First-principles data

rVV10 predicts that the nickel copper telluride Ni$_{2}$CuTe$_{6}$ (space group C2/m) (remark: without LO-TO splitting) has a highest-frequency Γ mode without LO–TO splitting of 200 cm-1.
When CBrN (Pmmn) at ambient pressure is measured, the highest zone-centre phonon is 2190 cm⁻¹ (polycrystal, 78 K, Raman). vdW-DF3-opt1 gives CBrN (space group P4/nmm) (under an applied pressure of 1 GPa) (remark: without LO-TO splitting) a highest-frequency Γ mode without LO–TO splitting of 2206 cm-1.
SevenNet-l3i5+D3(BJ) (machine-learned potential) gives Hg$_{2}$Cd$_{3}$Se$_{4}$Te (space group Imm2) (remark: without LO-TO splitting) a highest-frequency Γ mode without LO–TO splitting of 191 cm-1.
PET-OMat-S (machine-learned potential) predicts that Sc4AgHg2In (space group R-3m) (remark: without LO-TO splitting) has a highest-frequency Γ mode without LO–TO splitting of 189 cm-1.
Stillinger-Weber (force field) predicts that Hg$_{3}$STe$_{2}$ (space group Imm2) (remark: without LO-TO splitting) has a highest-frequency Γ mode without LO–TO splitting of 329 cm-1.
PET-OMat-S (machine-learned potential) predicts that Pt2Co3In3 (space group P-62m) (remark: without LO-TO splitting) has a highest-frequency Γ mode without LO–TO splitting of 257 cm-1.
SevenNet-0 (machine-learned potential) gives GaB2NP2 (space group P3m1) (remark: without LO-TO splitting) a highest-frequency Γ mode without LO–TO splitting of 693 cm-1.
HSE06 gives the chromium germanide Cr$_{7}$Ge (space group Pm$\bar{3}$) (remark: without LO-TO splitting) a highest-frequency Γ mode without LO–TO splitting of 337 cm-1.
rVV10 gives C$_{2}$H$_{2}$N$_{6}$O$_{4}$ (space group P2$_{1}$/c) (under an applied pressure of 2 GPa) (remark: without LO-TO splitting) a highest-frequency Γ mode without LO–TO splitting of 3114 cm-1.
PBEsol gives the titanium iridium germanide TiIrGe (space group P$\bar{6}$m2) (remark: without LO-TO splitting) a highest-frequency Γ mode without LO–TO splitting of 264 cm-1.
PBEsol gives the magnesium lanthanum nickel phosphide MgLaNi$_{2}$P$_{2}$ (space group P$\bar{3}$m1) (remark: without LO-TO splitting) a highest-frequency Γ mode without LO–TO splitting of 326 cm-1.
SevenNet-0 (machine-learned potential) predicts that CeNi2In (space group Fm-3m) (remark: without LO-TO splitting) has a highest-frequency Γ mode without LO–TO splitting of 117 cm-1.
PET-OMAD-S (machine-learned potential) predicts that LuLiSn$_{2}$ intermetallic (space group P4/nmm) (remark: without LO-TO splitting) has a highest-frequency Γ mode without LO–TO splitting of 366 cm-1.
r2SCAN predicts that Sc2N3 (space group P-3m1) (remark: without LO-TO splitting) has a highest-frequency Γ mode without LO–TO splitting of 492 cm-1.
PET-OMat-S (machine-learned potential) predicts that Ba2Au3In4Ga (space group P-4m2) (remark: without LO-TO splitting) has a highest-frequency Γ mode without LO–TO splitting of 152 cm-1.
MACE-MPA-0 (machine-learned potential) predicts that the cadmium tin magnesium selenide Cd$_{2}$SnMg$_{2}$Se$_{5}$ (space group I4mm) (remark: without LO-TO splitting) has a highest-frequency Γ mode without LO–TO splitting of 215 cm-1.